Simulation summary

At the GGA-PBEsol level, Al1 B1 N2 in P-4m2 ((001) in-plane biaxial strain of +4.5%) shows a theoretical bandgap of 2.65 eV.
According to HSEsol, half-Heusler YNiSb (+1.5% uniaxial deformation along [001]) has a theoretical bandgap of 0.41 eV.
At the PBE0 level, ordered Sc<sub>0.5</sub>Al<sub>0.5</sub>N in P-4m2 ((001) in-plane biaxial strain of -1.6%) shows a theoretical bandgap of 4.20 eV.
At the PBE+D3(BJ) level, ordered Ge<sub>0.5</sub>Si<sub>0.5</sub>C in P-6m2 (-2% uniaxial deformation along [1-100]) shows a theoretical bandgap of 1.39 eV.
At the HSE06@PBE level, B2PSb in R3m (+3% biaxial strain in the (0001) plane) shows a theoretical bandgap of 1.14 eV.
At the HSE06@PBE level, Ag2PtCl6 in Fm-3m (on the lattice of K2PtCl6) shows a theoretical bandgap of 3.03 eV.
According to GGA-PBE, lithium borocarbide (LiBC) in P6<sub>3</sub>/mmc (+1% uniaxial deformation along [1-100]) has a theoretical bandgap of 0.83 eV.
At the r²SCAN level, Co2 Rh1 W1 in P4/mmm shows a theoretical bandgap of 0.00 eV.
At the GGA-PBE level, Hf1 N4 Ta1 Ti2 in I-4m2 shows a theoretical bandgap of 0.00 eV.
At the PBE0@PBE level, ordered KI<sub>0.25</sub>Cl<sub>0.75</sub> in Pm-3m shows a theoretical bandgap of 6.50 eV.
According to GW (G0W0@LDA), niningerite (magnesium sulphide) has a theoretical bandgap of 4.36 eV.
According to GW (G0W0@PBE), hexagonal diamond silicon (P = 2 GPa) has a theoretical bandgap of 0.86 eV. Experimentally, Si (4-layer polytype, P63/mmc) at ambient pressure has a band gap of 1.2 eV (optical transmission).